Simulation summary

| Crystal | Symmetry | System | Functional | Remark | Result | measured |
|---|---|---|---|---|---|---|
| bromellite (BeO) | - | - | HSEsol | the highest polar mode's | TO phonon frequency at Γ 759 1/cm | zone-centre TO phonon 723 cm⁻¹ (wurtzite (bromellite), E1) |
| B2 TiNi | Pm3̄m, #221 | - | r²SCANh | - | mean atomic volume 13.7 Å3/atom | TiNi (P21/m): volume 13.69 Å³/atom (diffraction) |
| monoclinic Ca₂AlTaO₆ | P2₁/c, #14 | - | BLYP | - | electronic part of the relative permittivity (εel) 4.24 | - |
| orthorhombic CsSCN | Pnma, #62 | - | revTPSS | - | formation enthalpy -0.48 eV per atom | formation enthalpy -50 kcal/mol (298 K, thiocyanate) |
| orthorhombic CsHoZnTe₃ | Cmcm, #63 | - | PBEsol | - | lattice parameter a 4.331 Å; unit-cell edge length b 16.781 Å; unit cell dimension c 11.454 Å | a = 4.376, b = 16.721, c = 11.582 Å (153 K, X-ray diffraction, on the paper's own axes) |
| rock-salt EuSe | Fm-3m | - | BEEF-vdW | - | calculated band gap 0.00 eV | optical gap 1.78 eV (rock-salt, 300 K) |
| tetragonal Y₂Fe₁₄B | P4₂/mnm, #136 | - | HSE06+D3 | - | formation enthalpy -0.06 eV per atom | - |
| monoclinic CaV₂O₆ | C2/m, #12 | - | optB88-vdW | - | formation enthalpy -2.85 eV per atom | formation enthalpy -2330 kJ/mol (298 K) |
| spinel ZnCr₂O₄ | - | - | r2SCAN | - | isotropic shear modulus 77.2 GPa; isotropic Young's modulus 205 GPa; isotropic Poisson's ratio 0.327; c11 277 GPa; c12 158 GPa; c13 158 GPa | - |
| Pb2VO2(SeO3)2Cl | P21 | on the r2SCAN structure | HSE06 with spin-orbit coupling | - | calculated band gap 2.49 eV | Pb2VO2(SeO3)2Cl (monoclinic): band gap 2.41 eV |
| orthorhombic CuTe | - | - | LAK | - | lattice parameter a 3.368 Å; unit-cell edge length b 4.093 Å; unit cell dimension c 7.407 Å | a = 3.15 Å (powder X-ray diffraction, on the paper's own axes) |
| hcp Gd | P63/mmc | - | vdW-DF2 | in its own antiferromagnetic order | magnetization M 0.00 μ_B/atom | saturation moment per atom 7.63 μB (low-temperature saturation magnetization) |
| galenobismutite (PbBi₂S₄) | - | - | BEEF-vdW | it relaxed far from the starting structure | mean atomic volume 27.3 Å3/atom | volume 25.19 Å³/atom (diffraction) |
| α-quartz-type GaAsO₄ | P3₁21, #152 | - | revPBE+D3 | - | formation enthalpy -1.40 eV per atom | formation enthalpy -240.6 kcal/mol (298 K) |
| cubic Co₃O₄ | - | - | revTPSS | in its own antiferromagnetic order | magnetization M 0.00 μ_B/atom | - |
| 6H-B phase of Ba₃NiSb₂O₉ | - | - | r²SCAN+D3 | - | mean atomic volume 13.8 Å3/atom | volume 14.15 Å³/atom (diffraction) |
| orthorhombic Cd₄P₂I₃ | Pbca, #61 | - | r²SCAN0 | - | lattice parameter a 12.678 Å; unit-cell edge length b 12.990 Å; unit cell dimension c 12.766 Å | a = 12.654, b = 12.89, c = 12.725 Å (diffraction, on the paper's own axes) |
| inverse Heusler Fe₂CoSi | - | - | r²SCAN+rVV10 | - | mean atomic volume 10.7 Å3/atom | - |
| β-LiGaO₂ | - | - | RPBE | - | c33 144 GPa; c44 48.1 GPa; c66 50.6 GPa | - |
| stolzite (PbWO₄) | - | - | PBE+U | - | lattice parameter a 5.547 Å; unit cell dimension c 12.235 Å | a = 5.46, c = 12.05 Å (stolzite) |
| kyawthuite (BiSbO4) | C2/c | - | r2SCAN | - | energy of cohesion 4.21 eV per atom | - |
| fluorite-type SrCl2 | Fm-3m | - | r²SCAN0 | - | electronic part of the relative permittivity (εel) 2.65 | electronic permittivity 2.86 (Lorentz-oscillator analysis of infrared reflectivity) |
| inverse spinel NiFe2O4 | Imma | - | PBE+U | - | Ni spin moment 1.67 μ_B; Fe spin moment 3.86 μ_B | NiFe2O4 (Fd-3m): ordered moment 2.22 μB (for Ni, octahedral site, neutron diffraction); NiFe2O4 (inverse spinel, Fd-3m): ordered moment 4.86 μB (for Fe, tetrahedral A site, neutron diffraction) |
| CoSb3 | Im-3 | - | r2SCAN | - | mean atomic volume 23.2 Å3/atom | volume 23.69 Å³/atom (diffraction) |